| Formula | Space group | System | Theory | Mean atomic volume [Å^3/atom] | measured |
|---|---|---|---|---|---|
| monoclinic CsCl$_2$ | C2/m, No. 12 | - | HSE06 | 42.9 | - |
| hexagonal ZrZnIn | P6$_3$/mmc, No. 194 | - | HSE06 | 19.5 | - |
| Nb5Ag | Cmmm | - | r2SCAN | 17.8 | - |
| orthorhombic CoGe$_2$ (cobalt digermanide) | Cmce, No. 64 | biaxially strained by +3% in the (100) plane | LDA | 14.2 | - |
| hexagonal MnAu$_5$ | P-62m, No. 189 | - | PET-OMat-S (machine-learned potential) | 17.5 | - |
| monoclinic RuAl (ruthenium aluminide) | P2/m, No. 10 | - | r2SCAN | 13.3 | RuAl (Pm-3m): volume 13.39 Å³/atom (diffraction) |
| hydrogen bromide phase III | - | - | PET-MAD-S 1.6+D3(BJ) (machine-learned potential) | 22.4 | volume 23.36 Å³/atom (diffraction) |
| rhombohedral Sr$_2$AuZn | R3m, No. 160 | - | PET-OMat-S (machine-learned potential) | 35.5 | - |
| tetragonal LuVSe$_4$ | I4$_1$/a, No. 88 | - | r2SCAN | 24.4 | - |
| orthorhombic TiRu$_2$RhAl$_2$ | Cmmm, No. 65 | - | r2SCAN+rVV10 | 13.6 | - |
| triclinic Cd$_2$SnPbPSb$_3$ | P1, No. 1 | - | PET-OMAD-S (machine-learned potential) | 32.3 | - |
| rhombohedral BAl$_3$Sb$_4$ | R3m, No. 160 | at a pressure of 1 GPa | MACE-MPA-0 (machine-learned potential) | 26.7 | - |